Simulation summary

GGA-PBE predicts that an atomically thin sheet of Sc4SSe3Te2 has an electron affinity (EA) of 4.98 eV.
GGA-PBEsol gives the (0001) face of CO2 (P3121) (slab thickness = 4.6 Å) an electron affinity (EA) of 3.77 eV.
rev-vdW-DF2 gives an atomically thin sheet of WSeTe (P63mc) (number of layers: 3) (remark: doubtful) an electron affinity (EA) of 5.25 eV.
r²SCAN gives the (100) face of IrSbTe (Pca21) (slab thickness = 12.8 Å) an electron affinity (EA) of 4.61 eV.
GGA-PBEsol gives the (100) surface of PbSbO2Cl (Cmcm) (8.5 Å film) an electron affinity (EA) of 4.62 eV.
HSE06@PBE predicts that the (101) face of ordered Ba0.5Sr0.5Cl2 (P4/mmm) (slab thickness = 12.3 Å) has an electron affinity (EA) of 1.59 eV.
r²SCAN gives a (11-20) film of Al4C2Si (about 7 Å thick (on the ordered crystal's own axes), with Ge for the outermost Si) an electron affinity (EA) of 3.80 eV.
HSE06@PBE predicts that an atomically thin sheet of ZnCl2 (R-3m) (number of layers: 2) has an electron affinity (EA) of 3.01 eV.
revPBE gives the (11-20) surface of ScZnAlO4 (R3m) (8.0 Å film) an electron affinity (EA) of 2.24 eV.
GGA-PBEsol gives the (001) surface of MgSn2O5 (Cmcm) (5.1 Å film) an electron affinity (EA) of 5.70 eV.
PW91 gives the (100) face of ScSnSe2I (I-4m2) (slab thickness = 9.0 Å) an electron affinity (EA) of 4.32 eV.
HSE06@PBE predicts that an atomically thin sheet of alpha-SnSe (Pnma) (number of layers: 2) has an electron affinity (EA) of 3.38 eV. Experiment gives SnSe (orthorhombic (GeS-type, Pnma)) an electron affinity of 4.03 eV ((100) face, photoemission plus optical absorption).
GGA-PBE predicts that the (11-20) face of Al3AsSb2 (P3m1) (slab thickness = 4.2 Å) has an electron affinity (EA) of 3.50 eV.
GGA-PBEsol predicts that a (001) surface slab of Ta3N5 (thickness: approx. 10 Å) has an electron affinity (EA) of 3.61 eV.
GGA-PBEsol gives the (0001) face of A-Gd2O3 (slab thickness = 5.8 Å) an electron affinity (EA) of 2.92 eV. In the lab, Gd2O3 (Ia-3) shows an electron affinity of 2.5 eV.
GGA-PBEsol predicts that a (010) film of InAlN2 (about 12 Å thick (on the ordered crystal's own axes)) has an electron affinity (EA) of 4.22 eV.
r²SCAN predicts that the (110) face of ZB GaAs (slab thickness = 18.1 Å) has an electron affinity (EA) of 4.01 eV. Measurements on it find an electron affinity of 4.07 eV (single crystal, (110) face, photoelectric threshold minus gap).
HSE06@PBE gives the (10-10) surface of wurtzite InP (P63mc) (3.6 Å film) an electron affinity (EA) of 3.39 eV. Experiment gives InP (F-43m) an electron affinity of 4.4 eV (300 K).
LDA gives a sheet of Ge3H an electron affinity (EA) of 4.07 eV.
GGA-PBEsol gives the (100) surface of HfTiO4 (C2/m) (6.0 Å film) an electron affinity (EA) of 3.96 eV.
LDA predicts that the (11-20) face of NaSnN (P63mc) (slab thickness = 5.0 Å) has an electron affinity (EA) of 3.52 eV.
LDA predicts that an atomically thin sheet of Zn2PBr (P3m1) (layer count 1) (remark: doubtful) has an electron affinity (EA) of 4.27 eV.
LDA gives an atomically thin sheet of Ge2Sc2Se5 (P-3m1) (layer count 1) an electron affinity (EA) of 5.17 eV.
rev-vdW-DF2 predicts that a (11-20) surface slab of GeTe (thickness: approx. 13 Å) has an electron affinity (EA) of 4.31 eV.